First-principles data

Compound  Space group  System  observed  Theory  Theoretical energy band gap [eV]
Ti₂NbAlC₂  P3m1, No. 156  pressure: 6 GPa  -  DFT (r2SCAN)  0.0
Sr2CP2Cl2  C2/m  -3% biaxial strain in the (001) plane, other dimensions held  -  PBE0@PBE  2.8
CuIn₄AuSn₄  C2, No. 5  ε_biax = +0.75% in the (001) plane  -  PBE+D3  0.0
InAlO₃  R32, No. 155  -  -  HSE06@PBE  4.2
Ruddlesden–Popper Ba₃Sn₂O₇  -  -  -  PBE0@PBE  4.2
molybdenum disulphide  -  ultrathin sheet, uniaxial ε = +3% along the shortest lattice translation  -  DFT-PBE  1.4
AgPt₃Au₂  C2, No. 5  ε_biax = +1.6% in the (001) plane  -  DFT-PBEsol  0.0
TiSSe  P3m1, No. 156  keeping the SnSSe lattice  -  r2SCAN+rVV10  0.4
zirconium dioxide  P4₂/nmc, No. 137  uniaxial [001] strain of -3%  unstrained ZrO2 (tetragonal, P42/nmc): band gap = 5.8 eV  RPBE  3.8
WSSe  P3m1, No. 156  -  WSSe (P3m1): optical gap = 1.9 eV (film, 1 layer, 0 K, photoluminescence)  HSE06@PBE  1.1
InGaAl₂P₄  R3m, No. 160  ε_biax = +1.5% in the (101̄0) plane  -  PBE+D3  1.1
Ga2AlN3  Imm2  -  Ga2AlN3 (alloy, P63mc): band gap = 4.09 eV (film, photoluminescence peak)  HSE06@PBE  3.8
TiGe  F4̄3m, No. 216  -  -  DFT (r2SCAN)  0.4
SnSb₂O₆  R3, No. 146  uniaxial [112̄0] strain of +0.5%  -  HSE06@PBE  2.3
double perovskite strontium zinc tungstate  P2₁/c, No. 14  -  -  DFT-PBE  3.1
ScGe₂SbTe₅  P3m1, No. 156  -  -  hybrid DFT (HSE06)  0.7